Calculations on ordered KAl₀.₅In₀.₅Te₂ (space group I-42m) with GGA-PBEsol yield an effective mass of electrons of 0.31 m_e. Calculations on substitutional zirconium on the calcium site in CaBe₂Ge₂ (space group P4/nmm) (substitution level 1/8) with RPBE yield a DOS near E_F (about ±0.4 eV) of 0.197 states/eV per atom. Calculations on substitutional gold on the silver site in gamma-CuTi-type ZrAg (substitution level 1/16) with WC yield a DOS near E_F (about ±0.4 eV) of 0.561 states/eV per atom. With PBE0@PBE, we obtain for the (100) surface of SrCaH4 (space group Pmn21) (7.5 Å film) a calculated band gap E_g of 4.8 eV. Calculations on the (11-20) Al₃Sb₂As surface (space group P3m1) (4.3 Å thick film) with SCAN (remark: doubtful: it includes the strain energy of another functional's geometry) yield a specific surface energy of 0.6 J m-2. Calculations on the (100) ordered PbS₀.₅Se₀.₅ surface (space group Pmmn) (4.3 Å thick film) with GGA-PBE yield a CBM depth below vacuum of 3.2 eV. Calculations on ordered PtGe₀.₅Si₀.₅ (space group Pmc2₁) with PET-OMat-S (machine-learned potential) yield a volume per atom of 16 Å3/atom. Calculations on Sb substituting for Sn (site 4 of 4) in Sn2S3Se (space group P3m1) (1 in 12) with PBE+D3(BJ) (remark: doubtful) yield a net spin magnetisation per cell of 0.102 μB and a max. atomic spin moment m_s of 0.016 μB. With PBE+D3(BJ), we obtain for an ultrathin sheet of NbWSe₄ (space group C2/m) (1-layer slab) a workfunction of 5.3 eV. Calculations on the neutral germanium vacancy (4-fold site) in cubic spinel germanium nitride (N-rich case, periodic cell with 28 atoms) with r²SCAN (remark: doubtful: it includes the strain energy of another functional's geometry) yield a formation energy E_f of 8.3 eV. Calculations on substitutional phosphorus on the silicon site (site 1 of 3) in 6H-silicon carbide (substitution level 1/24) with RPBE (remark: doubtful: it includes the strain energy of another functional's geometry) yield a substitution energy E_sub of 1.9 eV. In experiments on GaSe (phase not stated), the electron affinity is 3.35 eV. With WC, we obtain for an ultrathin sheet of 3R-gallium selenide (3L) (remark: doubtful) a CBM depth below vacuum of 4.0 eV. With GGA-PBE, we obtain for a (110)-cut slab of ordered Ta₀.₅Nb₀.₅Tc (film thickness ~9 Å) a DOS near E_F (about ±0.2 eV) of 0.818 states/eV per atom. Calculations on the (001) surface of Co2GeSi (space group P21) (9.0 Å film) with WC yield a specific surface energy of 2.2 J m-2. Calculations on substitutional zinc on the indium site in ordered In₀.₅Ga₀.₅Se (space group P-6m2) (substitution level 1/8) with revPBE+D3(BJ) (remark: doubtful: the moment doesn't fit the electron count, so bands are partly filled on this k-mesh) yield a net spin magnetisation per cell of 0.553 μB and a max. atomic spin moment m_s of 0.049 μB. With GGA-PBE, we obtain for ordered TaAs₀.₅P₀.₅ (space group Imm2) (remark: doubtful: the average over energy may be far from the value at the Fermi level itself, and can even change the other way) a DOS near E_F (about ±0.4 eV) of 0.205 states/eV per atom. Calculations on ordered Zr₀.₅Hf₀.₅O₂ (space group Pc) with r²SCAN yield a volume per atom of 12 Å3/atom. Calculations on the (111) antifluorite potassium sulfide surface (12.7 Å thick film) with r²SCAN yield a specific surface energy of 0.2 J m-2. Calculations on a neutral N vacancy (site 3 of 3) in TaNb4N5 (space group P-6m2) (40-atom cell) with GGA-PBEsol yield a mean outward relaxation of the nearest neighbours around the defect of 0.013 Å and a maximum host-atom displacement of 0.021 Å. Calculations on substitutional vanadium on the molybdenum site in WMo₂C₃ (space group P-6m2) (substitution level 1/8) with MACE-MPA-0 (machine-learned potential) yield a substitution energy E_sub of -0.3 eV. Measurements on LaAlGe (I41md) find a = 4.336, c = 14.828 Å (diffraction). With GGA-PBE, we obtain for LaAlGe (lanthanum aluminum germanide) (space group I4₁md) a lattice constant a of 4.370 Å and a cell parameter along the c axis of 14.86 Å. With GGA-PBE, we obtain for the (010) ordered Si₀.₅Ge₀.₅O₂ surface (space group Cmmm) (12.4 Å thick film) a calculated minimum direct energy gap of 2.100 eV. With HSE06, we obtain for an ultrathin sheet of GeAsSe (space group Pnna) (1-layer slab) a calculated band gap E_g of 2.8 eV. With MACE-MPA-0 (machine-learned potential), we obtain for ZrGeO₄ (zirconium germanate) (space group I4₁/a) a heat of formation of -2.7 eV per atom.